In3AsSb2 [#1] | GGA-PBEsol | a-axis lattice constant 4.320 Å | b-axis length 4.321 Å | c-axis lattice parameter 8.468 Å
baddeleyite (zirconium dioxide) | HSE | a-axis lattice constant 5.150 Å | b-axis length 5.198 Å | c-axis lattice parameter 5.323 Å [measured: a = 5.147, b = 5.204, c = 5.313 Å (X-ray powder diffraction, on the paper's own axes)]
ordered Mg0.25Hg0.25Zn0.5S [#121] | r²SCAN | a-axis lattice constant 5.545 Å | c-axis lattice parameter 11.33 Å
InZnAsSe [#160], zinc-site cadmium, site fraction 1/7 | r²SCAN | a-axis lattice constant 4.210 Å | c-axis lattice parameter 20.48 Å | avg. dopant–NN distance (4 neighbors) 2.683 Å | relative change in mean atomic volume 1.434 %
NbPt [P4/mmm], Mn substituting for Nb, 1 in 16 | r²SCAN | a-axis lattice constant 2.803 Å | c-axis lattice parameter 4.094 Å | avg. dopant–NN distance (12 neighbors) 2.828 Å | relative change in mean atomic volume -0.466 %
AlMnY3PS6 [#1], close dopant pair | r²SCAN (remark: not the ground state) | a-axis lattice constant 6.211 Å | b-axis length 9.587 Å | c-axis lattice parameter 9.605 Å | shortest P–P distance 3.501 Å
IrRu3Hf4 [#139] | r²SCAN | a-axis lattice constant 4.590 Å | c-axis lattice parameter 12.88 Å | mass per unit volume 14.80 g/cc | average nearest-neighbour interatomic distance 2.801 Å | min. internuclear distance 2.798 Å
Au3Pd [#25] | r²SCAN | a-axis lattice constant 2.887 Å | b-axis length 4.773 Å | c-axis lattice parameter 4.895 Å